Simulation summary

- monoclinic Ti₂O₃ (titanium(III) oxide) in C2/c: r²SCAN+U+rVV10 mean atomic volume 10.6 Å³/atom; vs experiment: Ti2O3 (R-3c): volume = 10.53 Å³/atom (diffraction)
- monoclinic Cs₁₀Ge₄MoS₁₆ in Cm: DFT-r2SCAN formation enthalpy -1.14 eV atom⁻¹
- monoclinic lithium barium holmium oxide (Li₃BaHoO₄) in C2/m: DFT-r2SCAN crystal density 5.88 g/cc, formation energy with respect to competing phases 52 meV per atom
- monoclinic AgNa₇Pd₄SeTe₇ in Cm: r²SCAN+rVV10 formation energy with respect to competing phases 52 meV per atom
- monoclinic IO₂Pb₂Tl in P2₁/m, light: 405, lifetime: 1, gap: HSE06, bands: semilocal: a photovoltaic cell's simulation (drift-diffusion, with HSE06's gap and AMSET on r²SCAN's bands) power conversion efficiency under 405 nm laser illumination 43.3 %, Voc (405 nm laser) 2.10 V, short-circuit current density J_sc normalized to laser irradiance at 405 nm 263 mA/W, fill factor under 405 nm laser illumination 78 %
- rhombohedral AsCdCs₄Sb in R3m: DFT-r2SCAN mean atomic volume 52.3 Å³/atom
- HoCrO4 in P21/c: DFT-r2SCAN mean atomic volume 12.0 Å³/atom; vs experiment: HoCrO4 (I41/amd): volume = 13.21 Å³/atom (diffraction)
- orthorhombic intermetallic ThZr₃Pt₄ in Pmma: DFT-r2SCAN formation enthalpy -1.20 eV atom⁻¹